reidite (zirconium silicate), lutetium incorporated on the zirconium sublattice, on 1 of 4 sublattice sites by PBE => unit cell dimension a 4.798 Å, lattice parameter c 10.73 Å, average nearest-neighbor distance at the 8-coordinate dopant site 2.306 Å, ΔV<sub>atom</sub>/V<sub>atom</sub> 2.207 %
full-Heusler MnNi<sub>2</sub>Ge(110), thickness t = 8.1 Å by PBEsol => γ<sub>surf</sub> 1.6 J/m²
MoRu (space group P-6m2), neutral Mo vacancy, 36-atom cell by PBE => average outward displacement of the defect's nearest neighbors -0.031 Å, largest atomic shift in the host crystal 0.059 Å
monoclinic Hf<sub>2</sub>ZrTiS<sub>8</sub> (space group P2/m), nanosheet, 2 layers thick by r2SCAN+rVV10 => electron affinity 5.6 eV
corundum-type indium oxide (space group R-3c) by PBEsol => calculated band gap 1.1 eV [expt.: optical gap = 3.7 eV (corundum (α))]
rhombohedral AuInTe<sub>2</sub> (space group R3m), antimony incorporated on the tellurium sublattice (next to 3 Au and 1 In), on 1 of 14 sublattice sites by r²SCAN => substitutional energy 0.2 eV
monoclinic Ti<sub>3</sub>CN<sub>2</sub>(100) (space group C2/m), thickness t = 9.0 Å by PBEsol => E<sub>vac</sub> − E<sub>F</sub> 3.7 eV
defect stannite zinc indium selenide(101) (space group I-42m), thickness t = 5.2 Å by HSE06@PBE => calculated band gap 2.2 eV [expt.: ZnIn2Se4 (I-42m): band gap = 1.82 eV (film, 293 K, optical absorption)]
AuAgTe4 (space group P2/c), Br substituting for Te (3-fold site), 1 in 16 by PBEsol => substitutional energy -0.2 eV
trigonal Cd<sub>2</sub>HgS<sub>2</sub>Se(11-20) (space group P3m1), thickness t = 4.3 Å by HSE06@PBE => valence band maximum below the vacuum level 6.4 eV
Fe2Ni (space group I4/mmm) by PBE => cell volume per atom 11 A^3/atom
rhombohedral HfTi<sub>2</sub>N<sub>3</sub> (space group R32) by SevenNet-0 (machine-learned potential) => cell volume per atom 11 A^3/atom